{"compound": "Mo2Ni6Ge3", "space_group": "No. 59", "method": "GGA-PBE", "lattice constant a [Å]": 3.542, "lattice constant b [Å]": 13.57, "lattice constant c [Å]": 5.861}
{"compound": "cubic LaAlO3", "space_group": "No. 221", "method": "SevenNet-l3i5 (machine-learned potential)", "bulk modulus [GPa]": 196, "experimental value": "LaAlO3 (R-3c): bulk modulus 195.8 GPa (average of Carpenter et al.'s measured elastic constants)"}
{"compound": "NiAs-type CoS", "method": "GGA-PBEsol", "volume [Å³ per atom]": 11.9, "experimental value": "volume 12.66 Å³/atom (diffraction)"}
{"compound": "InGa2As3", "space_group": "No. 156", "method": "GFN1-xTB (tight binding)", "remark": "without LO-TO splitting", "highest zone-center phonon [cm⁻¹]": 246}
{"compound": "Al6MoO12", "space_group": "No. 148", "method": "GGA-PBEsol", "bulk modulus [GPa]": 228}
{"compound": "W3S5Se", "space_group": "No. 8", "method": "r2SCAN+D3(BJ)-ATM", "remark": "doubtful", "mean electronic relative permittivity": 10.78, "long-wavelength refractive index (mean over directions)": 3.283}
{"compound": "WMoS2Se2", "space_group": "No. 156", "method": "r2SCAN+rVV10", "calculated band gap [eV]": 0.47, "experimental value": "WMoS2Se2 (alloy, P63/mmc): optical gap 1.74 eV (nanostructure, UV-Vis absorbance)"}
{"compound": "GeSi5C6", "space_group": "No. 8", "method": "HSE06@PBE", "calculated smallest direct gap [eV]": 2.530}
{"compound": "Co3Cu3Sn2", "space_group": "No. 25", "system": "-1.5% uniaxial strain along [010]", "method": "GGA-PBEsol", "longest distance from Co to its first shell of neighbours [Å]": 2.799, "mean transverse strain [%]": 0.551}
{"compound": "ScFeGe", "space_group": "P-62m", "system": "+1.6% uniaxial strain along [0001]", "method": "DFT-LDA", "density of states within about 0.2 eV of the Fermi level [states/eV per atom]": 1.069, "spin polarisation near the Fermi level [%]": -54.59, "largest spin moment on one atom [μB]": 1.922, "experimental value": "ScFeGe (P-62m): ordered moment 0.53 μB (for Fe, at 4 K, by neutron diffraction, on a single crystal)"}
{"compound": "Ba2LaNbO6", "space_group": "No. 225", "method": "PBE0", "calculated band gap [eV]": 5.16}
{"compound": "Ga3AlAs2Bi2", "space_group": "Pm", "system": "-2% biaxial strain in the (001) plane", "method": "GGA-PBEsol", "density of states within about 0.2 eV of the Fermi level [states/eV per atom]": 0.098}
{"compound": "CuCl", "space_group": "F-43m", "system": "on the lattice of CuBr", "method": "HSE", "calculated band gap [eV]": 2.21, "experimental value": "unstrained CuCl (F-43m): band gap 3.39 eV (2 K)"}
{"compound": "SrTi2ZrO6", "space_group": "No. 123", "system": "at 12 GPa", "method": "r²SCAN", "volume [Å³ per atom]": 11.0}
{"compound": "1T-CrSe2", "system": "+1.5% biaxial strain in the (0001) plane", "method": "vdW-DF-cx", "density of states within about 0.2 eV of the Fermi level [states/eV per atom]": 0.575, "mean Fermi velocity [10⁵ m/s]": 3.875, "spin polarisation near the Fermi level [%]": 66.61, "largest spin moment on one atom [μB]": 2.515}
{"compound": "SiCl3", "space_group": "No. 12", "system": "+6.75% shear strain between [010] and [100]", "method": "DFT-LDA", "energy relative to the unstrained cell [meV/atom]": 2.976, "shear stress [GPa]": 0.554}
{"compound": "Pb2ZrSnSe6", "space_group": "No. 8", "method": "r²SCAN", "volume [Å³ per atom]": 33.9}
{"compound": "WSeTe", "space_group": "No. 187", "method": "PBE+D3(BJ)", "remark": "doubtful", "electron effective mass [electron masses]": 0.46}
{"compound": "CuAu-ordered GaP0.5As0.5", "system": "-0.5% uniaxial strain along [001]", "method": "GGA-PBE", "volume [Å³ per atom]": 22.5}
{"compound": "Zn3Al2Ge3N8", "space_group": "Cmm2", "system": "+0.75% biaxial strain in the (001) plane", "method": "GGA-PBEsol", "volume [Å³ per atom]": 11.3}
{"compound": "K6ZnTe4", "space_group": "No. 186", "system": "+2% biaxial strain in the (0001) plane", "method": "GGA-PBE", "electron effective mass [electron masses]": 0.27}
{"compound": "orthorhombic perovskite KNbO3", "system": "+4.5% shear strain between [001] and [010]", "method": "r²SCAN", "calculated band gap [eV]": 2.28}
{"compound": "rutile TiO2", "space_group": "P42/mnm", "system": "+0.75% biaxial strain in the (001) plane", "method": "GGA-PBEsol", "lattice constant a [Å]": 4.626, "lattice constant c [Å]": 2.925, "density [g/cm³]": 4.238, "mean distance to the nearest neighbour [Å]": 1.942, "shortest distance from Ti to its first shell of neighbours [Å]": 1.942, "longest distance from Ti to its first shell of neighbours [Å]": 1.994, "experimental value": "unstrained TiO2 (rutile, P42/mnm): density 4.2 g/cm³ (293 K); unstrained TiO2 (tP6, P42/mnm): a = 4.59 Å"}
{"compound": "CoPt2Ni9", "space_group": "No. 65", "method": "GGA-PBE", "volume [Å³ per atom]": 11.8}
{"compound": "Sn2GeC", "space_group": "No. 115", "system": "-2% biaxial strain in the (001) plane", "method": "revPBE", "density of states within about 0.2 eV of the Fermi level [states/eV per atom]": 0.169, "mean Fermi velocity [10⁵ m/s]": 4.050}
{"compound": "SrAl4O7", "space_group": "No. 15", "system": "-1.2% uniaxial strain along [100]", "method": "GGA-PBEsol", "lattice constant a [Å]": 12.94, "lattice constant b [Å]": 9.078, "lattice constant c [Å]": 5.559, "density [g/cm³]": 3.259, "mean distance to the nearest neighbour [Å]": 1.813, "shortest distance from O to its first shell of neighbours [Å]": 1.730, "experimental value": "SrAl4O7 (C2/c): a = 13.039, b = 9.011, c = 5.536 Å (crystal structure refinement, on the paper's own axes); SrAl4O7 (β, orthorhombic, Cmme): density 4.84 g/cm³ (single crystal, X-ray density, phase prepared at high pressure)"}
{"compound": "ordered W0.5Mo0.5Al5", "space_group": "No. 149", "method": "PET-OMat-S (machine-learned potential)", "bulk modulus [GPa]": 143}
{"compound": "SnGeSi2O8", "space_group": "Pmmm", "method": "RPBE", "hole mass (harmonic mean over directions) [m_e]": 1.677}
{"compound": "ordered Fe2Sb0.5As0.5", "space_group": "No. 99", "system": "-1.2% biaxial strain in the (110) plane", "method": "GGA-PBEsol", "magnetic moment [μB per atom]": 1.14}
{"compound": "Zr4MgGeC2", "space_group": "P-6m2", "method": "GGA-PBE", "calculated band gap [eV]": 0.00}
{"compound": "Cu2H2OS", "space_group": "No. 6", "system": "+0.8% biaxial strain in the (001) plane", "method": "MACE-MPA-0 (machine-learned potential)", "lowest optical phonon at the zone centre (negative if imaginary) [cm⁻¹]": 84.27}
{"compound": "La2TiMnS6", "space_group": "No. 225", "method": "MACE-MPA-0 (machine-learned potential)", "volume [Å³ per atom]": 21.1}